Task: estimate the PBEsol with ACBN0's U's result for Fe2BP3O12 (P6_3/m) (on the r2SCAN+U structure).
Answer: calculated E_gap 2.45 eV

Q: What does G0W0 from HSE06 give for tetragonal calcium tungsten oxide (on the r2SCAN structure)?
A: The calculated smallest valence-to-conduction band separation at the same k-point is 6.90 eV.

Task: estimate the HSE06 result for PbCsI2Br (Pnma).
Answer: cell parameter a 9.062 Å, b-axis length 11.754 Å and c lattice constant 8.725 Å

Q: What does r2SCAN give for L12 Pd3Y?
A: The cohesive energy is 4.98 eV per atom.

Experiment gives Bi2Sr2O5 (Pnma) a = 14.307 Å (powder XRD, on the paper's own axes).
Q: What does optB86b-vdW give for Bi2Sr2O5 (Pnma)?
A: The cell parameter a is 14.289 Å, the b-axis length is 6.199 Å and the c lattice constant is 7.648 Å.

As measured, AgF (Fm-3m) has a zone-centre LO phonon of 9.6 THz (NaCl structure).
Q: What does PBE give for NaCl-type silver(I) fluoride (remark: the same as its TO mode, since it is a metal in this method)?
A: The long-wavelength LO phonon frequency ωLO is 159 cm^-1.

Q: What does r2SCAN give for InBiBa2Se5 (Cmc2_1)?
A: The heat of formation is -1.43 eV per atom.

Q: What does r2SCAN+rVV10 give for B19 TiPt (Pmma)?
A: The cohesive energy is 6.51 eV per atom.

Measurements on InSb (F-43m) find a longitudinal speed of sound of 3.7 km/s, a transverse speed of sound of 1.91 km/s (293 K) and a Debye temperature of 202 K.
Q: What does PBEsol give for indium(III) antimonide-I?
A: The P-wave velocity is 3.53 km/s, the transverse sound speed cT is 1.92 km/s and the θD is 194 K.

Q: What does BLYP give for Tl-2212 (Tl2212)?
A: The magnetization M is 0.00 μB per atom.

In experiments on TlPbI3 (Cmcm), the band gap is 2.3 eV.
Q: What does r2SCAN+D4 give for thallium lead iodide (Cmcm)?
A: The calculated smallest valence-to-conduction band separation at the same k-point is 2.50 eV.

As measured, Eu (phase not stated) has a Debye temperature of 118 K (low-temperature limit (0 K)).
Task: estimate the r2SCAN+D3 result for europium (Im-3m).
Answer: P-wave velocity 2.21 km/s, transverse sound speed cT 1.29 km/s and θD 119 K